tin titanium oxide (Sn₂TiO₄) (space group #135) ((001)-plane biaxial strain: +3%) was studied in DFT (r2SCAN), where its cell volume per atom equals 16.2 Å^3/atom.
indium aluminum selenide (InAlSe₂) (space group #8) was studied in SCAN (remark: doubtful: it includes the strain energy of another functional's geometry), where its E_f equals -0.77 eV/atom.
Within CHGNet 0.3.0 (machine-learned potential), VBaAs₂O₈ (space group #12) is found to have a bulk modulus of 43 GPa.
Within SevenNet-l3i5 (machine-learned potential), lithium silver oxide (Li₅AgO₄) (space group #12) is found to have a cell volume per atom of 10.7 Å^3/atom.
Within rigid-ion Morse (force field), BaSr2Ti3O9 (space group P-3m1) (+2.4% biaxial strain in the (0001) plane) is found to have an E(ε) − E(0) of 15.92 meV atom⁻¹ and a half-trace of the in-plane stress tensor (compression negative) of 8.222 GPa.
intermetallic Li₄Zn₃ (space group #139) (cell parameters taken from Ag₄Zn₃) was studied in DFT (r2SCAN), where its average distance from each atom to its closest neighbor equals 2.669 Å and its average of the 13 shortest interatomic distances from the Li site equals 2.919 Å.
intermetallic RhAg₇ (space group #225) was studied in HISS, where its calculated bandgap equals 0.00 eV.
Within DFT-PBEsol, intermetallic Cr₂Ir₃Pt₃ (space group #69) is found to have a net magnetization of 0.49 μB/atom.
Si₂SO₃ (space group #5) (ordered C2 structure with 38% unlike-atom pairs) was studied in DFT-PBEsol, where its E_f equals -2.29 eV/atom.
Within DFT (r2SCAN), magnesium lead tin sulfide (MgPb₃Sn₂S₆) (space group #156) ((0001)-plane biaxial strain: -1%) is found to have a cell volume per atom of 24.2 Å^3/atom.
Tl3SeO4F (space group I4/mcm) (+2.4% uniaxial strain along [001]) was studied in HSE06@PBE, where its calculated bandgap equals 3.96 eV.
Within hybrid DFT (HSE06), magnesium mercury sulfide (MgHgS₂) (space group #156) is found to have a calculated minimum direct energy gap of 1.726 eV and a directional harmonic mean hole mass ⟨1/m_h*⟩⁻¹ of 0.409 m_e.
Within hybrid DFT (HSE06), cubic ScB₁₂ is found to have a cell volume per atom of 7.7 Å^3/atom. When it is measured, the volume is 7.80 Å³/atom (diffraction).
Within optB86b-vdW, intermetallic PuAl₂ (space group #65) (remark: doubtful: the average over energy may be far from the value at the Fermi level itself, and can even change the other way) is found to have a density of states within about 0.4 eV of the Fermi energy of 1.772 states/eV per atom.
PuAl3 (space group Pm-3m) (+4.5% biaxial strain in the (001) plane, other dimensions held) was studied in DFT (LDA) (remark: doubtful: the result may have an error that comes from the set-up or the analysis), where its maximum atom-resolved spin moment equals 4.859 Bohr magnetons.
Within rev-vdW-DF2, VW3S4Te4 (space group Pm) is found to have a density of states within about 0.4 eV of the Fermi energy of 0.331 states/eV per atom.